Computed values

Within r²SCAN, Bi2 Ni2 S5 in #12 is found to have a ρ<sub>calc</sub> of 6.30 g/cm3, an E<sub>compound</sub> − E<sub>competing</sub> phases of 57 meV/atom and an E<sub>coh</sub> per atom of 3.58 eV/atom.
As1 Au1 Hg1 in #74 was studied in r²SCAN+rVV10, where its atomic volume equals 22.4 Å³/atom.
Within r²SCAN+rVV10, Fe3 Ge1 Mn1 W1 in #38 is found to have an atomic volume of 12.9 Å³/atom.
Within r²SCAN, Hf2 N4 Si1 in #29 is found to have an atomic volume of 12.1 Å³/atom.
Ta2MoO6 in P-31m was studied in r²SCAN+U, where its ρ<sub>calc</sub> equals 8.58 g/cm3 and its E<sub>compound</sub> − E<sub>competing</sub> phases equals 143 meV/atom.
Within r²SCAN+U, Co5 Li2 Mn1 Na6 O28 W6 in #8 is found to have a stabilisation energy of spiral magnetic order with respect to the lowest-energy collinear order of 1.5 meV per magnetic atom, a magnitude of the spin-spiral wave vector q of 441 ° per nm, a spin-spiral wavelength λ of 8 angstrom and a canting angle from collinear alignment of the spin spiral's closest spins that rotate relative to each other of 79 degrees.
Within GGA-PBEsol, Sc3Zr3NiSb2 in P-62m is found to have a formation energy per atom of -0.62 eV/atom.
Within r²SCAN, NiAs-type chromium monotelluride is found to have an atomic volume of 23.8 Å³/atom. As measured, it has a volume of 21.31 Å³/atom (diffraction).
C1 Hf1 Zr2 in #160 was studied in r²SCAN, where its calculated energy gap equals 0.00 eV.
Within r²SCAN, N3 Ta1 Ti1 in #38 is found to have a formation energy per atom of -1.44 eV/atom.
La4O5 in R-3m was studied in r²SCAN, where its atomic volume equals 18.7 Å³/atom.
Within r²SCAN, Hf1 S5 Sn1 Sr1 in #14 is found to have a calculated energy gap of 1.86 eV.
Co1 Ni1 O5 Sn1 in #2 was studied in r²SCAN+U+rVV10, where its atomic volume equals 9.9 Å³/atom.
Within r²SCAN, In2B in R-3m is found to have a calculated energy gap of 0.00 eV.
Within r²SCAN, Mg5TiO6 in P-3m1 is found to have an atomic volume of 9.4 Å³/atom.
Mg3 O5 Se1 in #2 was studied in PET-MAD, harmonic, on a structure that the potential relaxed and DFT didn't, where its minimum optical mode frequency at Γ from a machine-learning force field (MLFF, imaginary modes negative) equals 25 1/cm, its MLIP highest zone-center phonon frequency without the non-analytical correction equals 794 1/cm, its MLIP-predicted frequency of the softest cell-doubling mode (negative for an unstable mode) equals 12 1/cm, its frequency of the most unstable phonon mode with a machine-learned interatomic potential (negative, or 0 if all modes are stable) equals 0 1/cm, its highest phonon frequency from a machine-learned interatomic potential equals 823 1/cm and its average phonon frequency from a machine-learning interatomic potential equals 382 1/cm.
Cr2 Se5 Sn1 in #12 was studied in r²SCAN+rVV10, where its formation energy per atom equals -0.65 eV/atom.
Mo2 O6 Zn1 in #150 was studied in r²SCAN, where its atomic volume equals 10.7 Å³/atom.
N4 Si2 Ti1 in #122 was studied in r²SCAN, where its calculated energy gap equals 2.32 eV.
Au1 Ga1 Ti2 in #59 (spin-paired calculation) was studied in r²SCAN, where its formation energy per atom equals -0.45 eV/atom.
CuGa3O6 in P2/m was studied in r²SCAN (remark: the magnetic order is undecided), where its magnetization M equals 0.06 μB/atom.
Within r²SCAN, Co3 Cu5 in #47 is found to have a formation energy per atom of 0.07 eV/atom.
Within r²SCAN, Co1 Ge1 Rh1 in #62 is found to have an atomic volume of 13.0 Å³/atom.
Mn2 O7 W1 in #2 was studied in r²SCAN+U+rVV10, where its magnetization M equals 0.00 μB/atom.
Cu1 Fe1 Li2 O9 Rh4 in #160 was studied in r²SCAN+U, where its resultant moment per magnetic site with spin orientations relaxed equals 0.00 Bohr magnetons.
In1 Nb3 O6 in #1 was studied in r²SCAN, where its formation energy per atom equals -2.39 eV/atom.
Within r²SCAN, Al3 Fe3 Ga4 in #229 is found to have an atomic volume of 15.4 Å³/atom.
CaMg15Si8 in F-43m was studied in r²SCAN, where its magnetization M equals 0.00 μB/atom.
KCo3Ru4O12 in P-1 was studied in r²SCAN, where its formation energy per atom equals -1.18 eV/atom.
Within HSE, CdMn2S3 in Cc is found to have a calculated energy gap of 2.91 eV.
Within r²SCAN+U, Co1 Ga2 O5 in #2 is found to have a maximum magnetic moment on an individual atom of 0.95 Bohr magnetons, a saturation magnetic polarisation J<sub>s</sub> of 0.00 T and a FM stabilisation energy against the most favourable competing order of -7 meV per magnetic atom.
N4 Ti2 Zr1 in #62 was studied in r²SCAN, where its calculated energy gap equals 0.32 eV.